Ca2AuN (space group R-3m) by HSE06 => mean atomic volume 20.6 Å^3/atom [expt.: Ca2AuN (Cmcm): volume 19.89 Å³/atom (diffraction)]
Ag2La2Ca2SeS5 (space group Cm, #8) by r2SCAN (remark: doubtful) => hole conductivity effective mass (directional harmonic mean) 0.499 m₀